Formula & Space group & Case & Functional & Remark & Estimated lowest 4f→5d absorption energy of Ce³⁺ [eV] \\
\hline
CaLaAlO4 & Pnma & - & r2SCAN+U ΔSCF, scaled to measurement & - & 3.21 \\
BaLuHO2 & P31, trigonal & - & r2SCAN+U ΔSCF, scaled to measurement & - & 2.03 \\
NaLi2CaAlSiN4 & Pc & - & PBEsol ΔSCF, scaled to measurement & - & 2.24 \\
CsGdI4 & Pbcm, orthorhombic & - & PBEsol ΔSCF, scaled to measurement & - & 3.27 \\
LiSrYMg3N4 & C2/m, monoclinic & - & r2SCAN+U ΔSCF, scaled to measurement & - & 1.61 \\
Gd3O(CO3)3(OH) & R32, rhombohedral & - & PBEsol ΔSCF, scaled to measurement & in a strongly distorted host & 3.50 \\
BaSi2O2N2 & P21/c, monoclinic & - & r2SCAN+U ΔSCF, scaled to measurement & - & 3.67 \\
GdLu2H3O3 & Imm2, orthorhombic & - & PBEsol ΔSCF, scaled to measurement & - & 2.41 \\
La2SiO3S2 & I4/m, tetragonal & - & r2SCAN+U ΔSCF, scaled to measurement & - & 2.98 \\
NaSr2YMg8N8 & C2/m & - & r2SCAN+U ΔSCF, scaled to measurement & - & 1.96 \\
Cs2NaGdH6 & Fm-3m, cubic & - & PBEsol ΔSCF, scaled to measurement & - & 2.40 \\
Cs3Y2I9 & C2/c, monoclinic & - & r2SCAN+U ΔSCF, scaled to measurement & - & 3.01 \\
SrCa2AlO4F & I4/mcm, tetragonal & site: Sr & PBEsol ΔSCF, scaled to measurement & - & 4.53 \\
Cs2NaLaH6 & Fm-3m, cubic & - & PBEsol ΔSCF, scaled to measurement & - & 2.41 \\
Ba4SrH4(CN2)3 & C2/m & - & PBEsol ΔSCF, scaled to measurement & - & 3.11 \\
gadolinium oxycarbonate & Pnma, orthorhombic & - & PBEsol ΔSCF, scaled to measurement & - & 3.31 \\